First-principles data

compound	symmetry	case	method	remark	top zone-centre optical mode [cm-1]	lab value
FrRbAg₂Te₂	#164	-	HSE06	without LO-TO splitting	127	-
L10 TaIr	-	uniaxial ε_[100] = +1.5%, ε⊥ = 0	PBEsol	without LO-TO splitting	171	-
NbTiZnIn	#99	-	HSE06	without LO-TO splitting	243	-
AgCuIn₂Bi₂	#22	-	PBEsol	without LO-TO splitting	147	-
SrWF₆	#149	-	PBEsol+U	without LO-TO splitting	621	-
chalcopyrite zinc tin diphosphide	-	+1.6% [001] uniaxial strain	LDA	without LO-TO splitting	358	-
Zn₃Ir	#139	-	r2SCAN	without LO-TO splitting	206	-
MgAgInTe₃	#8	-	PET-OMat-S (machine-learned potential)	without LO-TO splitting	244	-
Cs₂YbCl₄	#139	under 4.5 GPa pressure	r2SCAN	without LO-TO splitting	328	-
zinc-blende cadmium(II) sulfide	-	-	PBEsol	without LO-TO splitting	233	CdS (F-43m): highest zone-centre phonon 246 cm⁻¹ (film, 4.1 nm, 100 K, in situ resonant Raman)
Cs3RbAu2Sb2	Pm	-	PBEsol	without LO-TO splitting	177	-
LaZr₂Ir₂	#139	-	PBEsol	without LO-TO splitting	231	-
LaRhAs	#109	-	r2SCAN	without LO-TO splitting	243	-
Zn₂PN₃	#36	-2% biaxial strain parallel to (010)	PBEsol	without LO-TO splitting	996	-
Mg₂SSe	#166	under 5 GPa pressure	r2SCAN	without LO-TO splitting	372	-
LaAgZnGa₂	#119	-	HSEsol	without LO-TO splitting	230	-
PbTiO₃ (lead titanium oxide)	#160	lattice fixed to that of PbHfO₃	PBEsol	doubtful: two programs disagree under PBEsol; without LO-TO splitting	583	unstrained PbTiO3 (tetragonal perovskite, P4mm): highest zone-centre phonon 626.8 cm⁻¹ (ceramic, 300 K, unpolarised Raman)
TlHF₂	#166	uniaxial ε_[0001] = +1%, ε⊥ = 0	PBEsol	without LO-TO splitting	1433	-
Cd₃ZnSe₃Te	#8	-1.5% [100] uniaxial strain	PBEsol	without LO-TO splitting	201	-
InAsO4	I-4	-	PBEsol	without LO-TO splitting	842	-
ScAlO3	P21/m	-3% biaxial strain in the (100) plane	r2SCAN	without LO-TO splitting	834	-
RbNaCdS₂	#119	-	PBEsol	without LO-TO splitting	290	-
hexagonal tantalum diboride	-	-	PET-MAD-S 1.6 (machine-learned potential)	without LO-TO splitting	831	-
Ti₂MoNi	#123	-	HSE06	without LO-TO splitting	320	-
CaIrRuGe2	I-4m2	on the lattice of CaCoRuGe2	PBEsol	without LO-TO splitting	292	-
Rb2TlInO4	P2/m	-1% biaxial strain in the (010) plane	r2SCAN	without LO-TO splitting	471	-
Gd2S3-type scandium(III) oxide	-	-	r2SCAN+D3(BJ)-ATM	without LO-TO splitting	687	Sc2O3 (Ia-3): highest zone-centre phonon 669 cm⁻¹ (powder, Raman)
V4GaSn	P4/mmm	on the lattice of V4GaGe	r2SCAN	without LO-TO splitting	374	-
Ni₃Zn	#221	-	HSE06	without LO-TO splitting	276	-
Ba₂LaTaO₆	#148	-3% biaxial strain parallel to (0001)	PBEsol	without LO-TO splitting	803	-
chalcopyrite zinc silicon nitride	-	-	HSE06	without LO-TO splitting	903	-
MnCo₂Sn₄	#166	-	MACE-MPA-0 (machine-learned potential)	without LO-TO splitting	189	-